crystal; symmetry; case; observed; theory; remark; result
GeSiO4; P21/c; +2% uniaxial strain along [001]; -; GLLB-SC; -; hole mass (harmonic mean over directions) 1.608 m_e
InScAl2N4; P3m1; -; -; DFT-PBE; -; hole mass (harmonic mean over directions) 0.812 m_e
monoclinic Al₂GaN₃; Cm; -; -; GLLB-SC; -; hole mass (harmonic mean over directions) 0.729 m_e
rhombohedral GaAlInYO₆; R3; +1% isotropic strain within the (0001) plane; -; DFT-r2SCAN; doubtful; hole mass (harmonic mean over directions) 2.071 m_e
rhombohedral ordered Sc₀.₆In₀.₄N; R-3m; +1.6% (0001) biaxial strain, out-of-plane dimension fixed; -; DFT-PBEsol; doubtful: the differences between the cells may be largely numerical noise or rounding; hole mass (harmonic mean over directions) 0.402 m_e
trigonal Sc₃YIn₄N₈; P3m1; -3% isotropic strain within the (11-20) plane; -; DFT-r2SCAN; -; "hole mass (harmonic mean over directions) 1.252 m_e; energy relative to the unstrained cell 12.91 meV/atom; mean in-plane stress, positive in tension -3.915 GPa"
trigonal ordered Ga₀.₅Al₀.₅N; P3m1; -2% isotropic strain within the (0001) plane; -; DFT-PBE; -; "hole mass (harmonic mean over directions) 0.575 m_e; energy relative to the unstrained cell 11.90 meV/atom; mean in-plane stress, positive in tension -9.102 GPa"
demicheleite-(Cl) (BiSCl); Pnma; -; -; PBEsol+D3(BJ); -; hole mass (harmonic mean over directions) 0.678 m_e
trigonal Bi₂Mg₂Ca; P-3m1; -; hole mass = 0.46 m_e (single crystal, density-of-states mass from room-temperature Seebeck and Hall data); DFT-PBEsol; -; hole mass (harmonic mean over directions) 0.094 m_e
cubic NiK₂F₆; Fm-3m; using the Rb₂NiF₆ cell parameters; -; DFT-PBEsol; doubtful; hole mass (harmonic mean over directions) 8.236 m_e
tetragonal LiCsTeO₄; I-4; -; -; DFT (LDA); -; hole mass (harmonic mean over directions) 2.090 m_e
orthorhombic ordered Cd₀.₈Hg₀.₂S; Imm2; +2% isotropic strain within the (001) plane; -; r²SCAN+rVV10; -; "hole mass (harmonic mean over directions) 0.287 m_e; energy relative to the unstrained cell 2.460 meV/atom; mean in-plane stress, positive in tension 0.770 GPa"
tetragonal Sn₂Cs₂Cl₃Br₃; P4mm; -; -; DFT-PBEsol; -; hole mass (harmonic mean over directions) 0.146 m_e
monoclinic HfO₂; -; -4.5% isotropic strain within the (010) plane; -; GLLB-SC; -; hole mass (harmonic mean over directions) 1.249 m_e
LuYAl2O6; P4/mmm; -; -; revPBE; -; hole mass (harmonic mean over directions) 0.747 m_e
rhombohedral Na₃SbS₃; R3c; -; -; DFT-PBEsol; -; hole mass (harmonic mean over directions) 1.136 m_e
tetragonal AlScLa₂O₆; P4/mmm; -; -; mBJ; doubtful; hole mass (harmonic mean over directions) 2.086 m_e
Ta3VO10; Pm; +3.6% biaxial strain in the (001) plane, other dimensions held; -; DFT (LDA); doubtful; "hole mass (harmonic mean over directions) 3.040 m_e; energy relative to the unstrained cell 42.02 meV/atom"
B3 AlSb; -; -3% isotropic strain within the (001) plane; unstrained AlSb (zincblende, F-43m): hole mass = 0.4 m_e (300 K); r²SCAN+rVV10; -; "hole mass (harmonic mean over directions) 0.204 m_e; energy relative to the unstrained cell 15.39 meV/atom; mean in-plane stress, positive in tension -2.903 GPa"
beta-Li2TiO3; C2/c; +2% biaxial strain in the (100) plane, other dimensions held; -; DFT-PBE; doubtful; hole mass (harmonic mean over directions) 1.226 m_e
In2Ga2SSe3; P3m1; -1% biaxial strain in the (0001) plane; -; SCAN; -; hole mass (harmonic mean over directions) 0.411 m_e
monoclinic TiLa₂MgO₆; P2₁/c; uniaxial strain ∥ [100]: +1.6%; -; DFT-PBEsol; -; "hole mass (harmonic mean over directions) 1.125 m_e; energy relative to the unstrained cell 2.000 meV/atom; uniaxial stress, positive in tension 3.527 GPa"
trigonal Cu₃CsS₂; P-3m1; uniaxial strain ∥ [1-100]: -3%; -; r²SCAN+D3(BJ); -; hole mass (harmonic mean over directions) 0.707 m_e
tetragonal TiHfSr₂O₆; I4/m; uniaxial strain ∥ [110]: +2%; -; DFT-PBE; doubtful; hole mass (harmonic mean over directions) 1.864 m_e
tetragonal Al₂NP; P-4m2; using the Ga₂NP cell parameters; -; DFT-PBE; -; "hole mass (harmonic mean over directions) 0.488 m_e; shear modulus (Hill average) 63.44 GPa; Young's modulus (Hill average) 155.9 GPa; elastic constant C11 196.8 GPa; elastic constant C12 36.95 GPa"
orthorhombic TiSO₅; Pnma; +4.5% [100]/[001] shear strain; -; DFT (LDA); doubtful; hole mass (harmonic mean over directions) 1.602 m_e
rhombohedral ZrMnO₃; R3c; -; -; DFT-PBE; doubtful; hole mass (harmonic mean over directions) 6.296 m_e
anatase TiO2; I41/amd; +1.6% biaxial strain in the (100) plane; unstrained TiO2 (anatase, I41/amd): hole mass = 0.8 m_e; DFT-r2SCAN; -; "hole mass (harmonic mean over directions) 1.511 m_e; energy relative to the unstrained cell 5.139 meV/atom; mean in-plane stress, positive in tension 4.625 GPa"
K3Sb; P63/mmc; at 4 GPa; -; DFT-PBE; doubtful; hole mass (harmonic mean over directions) 1.234 m_e
B2NP; P-4m2; -; -; DFT-PBE; -; "hole mass (harmonic mean over directions) 0.277 m_e; shear modulus (Hill average) 210.6 GPa; Young's modulus (Hill average) 479.4 GPa; elastic constant C11 497.1 GPa; elastic constant C12 36.30 GPa"
trigonal Ca₈CdMgSe₁₀; P3m1; -; -; DFT-r2SCAN; -; hole mass (harmonic mean over directions) 0.421 m_e
tetragonal BaO; P4/nmm; -; -; DFT (LDA); -; hole mass (harmonic mean over directions) 1.610 m_e